DFT results

Q: What does HSE06 give for tetragonal Nb4TiTaSi4 [P4/m] (+1% equibiaxial strain in (001), other strain components zero) (remark: without LO-TO splitting)?
A: The highest zone-center phonon is 475 cm⁻¹.

Q: What does HSE06 give for Ga2Al2N3As [Pmm2] (remark: without LO-TO splitting)?
A: The highest zone-center phonon is 676 cm⁻¹.

Q: What does PBEsol give for hexagonal NbZrAs2 [P-6m2] (remark: without LO-TO splitting)?
A: The highest zone-center phonon is 274 cm⁻¹.

Q: What does r²SCAN give for trigonal IrCuK2H6 [P-3m1] (remark: without LO-TO splitting)?
A: The highest zone-center phonon is 1971 cm⁻¹.

Q: What does N12 give for BeCdO2 [P-4m2] (remark: without LO-TO splitting)?
A: The highest zone-center phonon is 747 cm⁻¹.

Q: What does r²SCAN give for Zn3Sn2SiP6 [C2] (remark: without LO-TO splitting)?
A: The highest zone-center phonon is 470 cm⁻¹.

Q: What does PET-OMAD-S (machine-learned potential) give for Pd3In [Pm-3m] (+2% uniaxial strain along [001], other dimensions held) (remark: without LO-TO splitting)?
A: The highest zone-center phonon is 193 cm⁻¹.

Q: What does HSE06 give for CaCuP [P63/mmc] (remark: without LO-TO splitting)?
A: The highest zone-center phonon is 293 cm⁻¹.

Task: estimate the r²SCAN result for TaNS [C2/m] (remark: without LO-TO splitting).
Answer: highest zone-center phonon 869 cm⁻¹

Q: What does HSE12 give for B19 PdTi ((100) in-plane biaxial strain of -1.2%) (remark: without LO-TO splitting)?
A: The highest zone-center phonon is 254 cm⁻¹.

Task: estimate the PET-OMat-S (machine-learned potential) result for trigonal ordered PbGe0.5Si2.5 [P3m1] (remark: without LO-TO splitting).
Answer: highest zone-center phonon 431 cm⁻¹

Q: What does PET-OMAD-S (machine-learned potential) give for trigonal ZrGeC2 [P3m1] (remark: without LO-TO splitting)?
A: The highest zone-center phonon is 670 cm⁻¹.

Q: What does PBEsol give for HfZrCS [R3m] (remark: without LO-TO splitting)?
A: The highest zone-center phonon is 592 cm⁻¹.

Task: estimate the PET-OMAD-S (machine-learned potential) result for tetragonal GaCd2AgTe4 [I-42m] ((001) in-plane biaxial strain of +1%) (remark: without LO-TO splitting).
Answer: highest zone-center phonon 194 cm⁻¹

Q: What does rVV10 give for NO2 [Im-3] (at 1 GPa) (remark: without LO-TO splitting)?
A: The highest zone-center phonon is 1690 cm⁻¹.
In the lab, NO2 (Im-3) at ambient pressure shows a highest zone-centre phonon of 1724 cm⁻¹ (Raman).

Task: estimate the PBEsol result for monoclinic RhCoTa [C2/m] (remark: without LO-TO splitting).
Answer: highest zone-center phonon 262 cm⁻¹

Q: What does PBEsol give for monoclinic TiLi2K2Se4 [C2/m] (remark: without LO-TO splitting)?
A: The highest zone-center phonon is 437 cm⁻¹.

Q: What does HSE06 give for monoclinic ordered Cd0.75Zn0.25S0.75Te0.25 [Pm] ((010) in-plane biaxial strain of -1%) (remark: without LO-TO splitting)?
A: The highest zone-center phonon is 300 cm⁻¹.

Task: estimate the PBEsol result for Na2Cu2HfTe4 [C2/m] (remark: without LO-TO splitting).
Answer: highest zone-center phonon 175 cm⁻¹

Q: What does CHGNet 0.3.0 (machine-learned potential) give for TiRh2In [Fm-3m] (remark: without LO-TO splitting)?
A: The highest zone-center phonon is 135 cm⁻¹.

Q: What does PBEsol give for monoclinic RhAlLi2O4 [P2/m] (remark: without LO-TO splitting)?
A: The highest zone-center phonon is 620 cm⁻¹.

Task: estimate the PBEsol result for monoclinic V2Ca3O8 [C2/m] (remark: without LO-TO splitting).
Answer: highest zone-center phonon 920 cm⁻¹

Q: What does rVV10 give for cubic GeF4 [I-43m] (remark: without LO-TO splitting)?
A: The highest zone-center phonon is 699 cm⁻¹.

Q: What does PBEsol give for LiLaSTe [P3m1] (remark: without LO-TO splitting)?
A: The highest zone-center phonon is 364 cm⁻¹.